We ran PBE+D3(BJ) on GaAlS3 in Cm (remark: doubtful: it includes the strain energy of another functional's geometry) and found that its enthalpy of formation is -0.95 eV/atom.
When BePbSTe in R3m (+2.4% uniaxial strain along [11-20]) is calculated with rev-vdW-DF2, the calculated band gap is 0.00 eV.
When orthorhombic SnGeSeTe in Pmn2₁ is calculated with optB88-vdW, the B_0 is 23 GPa.
We ran GGA-PBE on rhombohedral In₇P₅As₂ in R3m and found that its enthalpy of formation is -0.24 eV/atom.
When hexagonal sodium bromide in P6₃/mmc (starting from the P6̄2m structure) is calculated with PET-MAD-S 1.6 (machine-learned potential), the G_VRH is 9.86 GPa, the VRH Young's modulus is 25.57 GPa, the energy relative to the CsCl-type phase is -87.10 meV/atom, the Hill-averaged Poisson ratio is 0.296, the longitudinal sound velocity v_l (polycrystalline) is 3.284 km/s and the transverse wave speed c_T in a polycrystalline solid is 1.767 km/s. When NaBr (Fm-3m) is measured, the Young's modulus is 29 GPa, the Poisson's ratio is 0.27 (single crystal, 300 K, isotropic average of handbook single-crystal elastic constants), the longitudinal speed of sound is 3.284 km/s (298 K) and the transverse speed of sound is 1.89 km/s (at 298 K). When NaBr (rock salt, Fm-3m) is measured, the shear modulus is 11.41 GPa (300 K, Hill average of single-crystal constants, ultrasonic pulse).
When hexagonal TaSiC₂ in P6₃mc is calculated with GGA-PBE, the mean atomic volume is 12.4 Å³ per atom.
We ran MACE-MPA-0 (machine-learned potential) on hexagonal PdCo in P6̄m2 (+1.5% strain applied along the [0001] axis) and found that its mean atomic volume is 13.6 Å³ per atom.
We ran SevenNet-l3i5 (machine-learned potential) on rock-salt indium monoarsenide ((111) biaxial strain, ε = +1.6%) and found that its strain-induced change in total energy is 2.544 meV/atom and its mean in-plane normal stress in the tension-positive convention is 1.043 GPa.
When wurtzite InP in P63mc (+2.25% shear strain between [11-20] and [1-100]) is calculated with Vashishta (force field), the strain-induced change in total energy is 1.264 meV/atom and the shear stress τ is 0.687 GPa.
We ran Stillinger-Weber (force field) on trigonal Zn₂SSe in P3m1 ((0001) biaxial strain, ε = +1%) and found that its mean atomic volume is 21.7 Å³ per atom.
We ran HSE06@PBE on a 2D sheet of PtPdSe₂S₂ (uniaxial strain of +2.25% parallel to the shortest primitive vector) and found that its E_vac − E_VBM is 5.99 eV.
We ran SevenNet-0 (machine-learned potential) on rhombohedral InCo₄Fe₂Ge in R3̄m (remark: without LO-TO splitting) and found that its ω_max(Γ) is 235 1/cm.
We ran r2SCAN+rVV10 on trigonal Mo₅HfCN₅ in P3m1 ((0001) biaxial strain, ε = -2.25%) and found that its density of states N(E) averaged over approximately E_F ± 0.4 eV is 0.379 states/eV per atom, its strain-induced change in total energy is 22.21 meV/atom and its mean in-plane normal stress in the tension-positive convention is -15.95 GPa.
We ran GGA-PBEsol on tetragonal BaO2 in I4/mmm and found that its electron effective mass is 0.56 m_e.
We ran GGA-PBE on orthorhombic InYN₂ in Cmmm and found that its electron effective mass is 0.13 m_e.
When wurtzite zinc telluride is calculated with CHGNet 0.3.0 (machine-learned potential), the mean atomic volume is 29.6 Å³ per atom. In experiments on it, the volume is 27.59 Å³/atom (diffraction).
When ScAgI4 in P2/m is calculated with HSE, the calculated band gap is 1.91 eV.
We ran DFT-LDA on tetragonal Nb₂SrBaO₆ in P4/mmm and found that its DOS(E_F) is 0.237 states/eV per atom.
We ran GGA-PBEsol on B1 barium monoselenide (+3.6% strain along [111], no Poisson relaxation) and found that its softest optical mode frequency at q = 0 (negative if unstable) is 97.23 1/cm, its direction-averaged optical dielectric constant is 5.394, its direction-averaged n(0) is 2.322 and its Δn (n_e − n_o) is 0.019. As measured, unstrained BaSe (cubic, Fm-3m) has a refractive index of 2.268 (at 589 nm, 298 K). As measured, unstrained BaSe (rock-salt, Fm-3m) has an electronic permittivity of 4.97.
When pyrargyrite silver orthothioantimonite in R3c ((0001) biaxial strain, ε = -1.2%) is calculated with DFT-LDA, the strain-induced change in total energy is 0.523 meV/atom and the mean in-plane normal stress in the tension-positive convention is -0.346 GPa.
We ran SevenNet-0 (machine-learned potential) on HfNbO4 in I41/amd and found that its c44 is 45.75 GPa, its Hill-averaged Poisson ratio is 0.349, its longitudinal sound velocity v_l (polycrystalline) is 6.083 km/s, its transverse wave speed c_T in a polycrystalline solid is 2.930 km/s and its Debye temperature from elastic wave velocities is 443.5 K.
We ran GLLB-SC on a 2D sheet of Mg₂SiSe₆S and found that its electron effective mass is 0.41 m_e.
We ran PBE+D3 on NaBaCeAsO6 in F-43m (-1.5% biaxial strain in the (001) plane) and found that its calculated smallest direct gap is 1.868 eV.
When HgTe in P3221 (-0.5% biaxial strain in the (0001) plane) is calculated with GGA-PBE, the mean atomic volume is 33.5 Å³ per atom. Measurements on unstrained HgTe (F-43m) find a volume of 34.01 Å³/atom (diffraction).
We ran DFT-LDA on a 2D sheet of Sb₂STe₂ (biaxial in-plane strain ε = -0.75%) (remark: doubtful) and found that its EA is 4.12 eV.
We ran GGA-PBEsol on monoclinic Al₂Ga₂As₃Sb in Pm (remark: without LO-TO splitting) and found that its ω_max(Γ) is 360 1/cm.
When orthorhombic Hf₃N₂O₃ in Cmcm is calculated with PET-OMat-S (machine-learned potential), the mean atomic volume is 14.1 Å³ per atom.
We ran rVV10 on hexagonal WMoTe₄ in P6̄m2 and found that its lattice constant a is 3.598 Å, its unit cell dimension c is 14.24 Å, its density is 8.219 g/cm^3 and its mean NN distance is 2.767 Å.
When a 2D sheet of GeBiSbS₄ (uniaxial strain of +1% in the sheet plane, transverse to the shortest primitive vector) is calculated with DFT-LDA (remark: doubtful), the work function φ is 6.28 eV.
When Y2Ti2O3S3 in P-4m2 (at 2.5 GPa) is calculated with GGA-PBEsol, the density of states N(E) averaged over approximately E_F ± 0.2 eV is 0.553 states/eV per atom, the spin polarisation in the vicinity of the Fermi level is -9.76 % and the largest single-site spin moment (m_max) is 0.132 Bohr magnetons.
When orthorhombic SnGe₉ in Imm2 (pressure: 6 GPa) is calculated with GFN1-xTB (tight binding), the mean atomic volume is 23.2 Å³ per atom.
When orthorhombic HgCdSeTe in Pmm2 ((001) biaxial strain, ε = -1%) is calculated with Stillinger-Weber (force field), the strain-induced change in total energy is 1.200 meV/atom and the mean in-plane normal stress in the tension-positive convention is -0.627 GPa.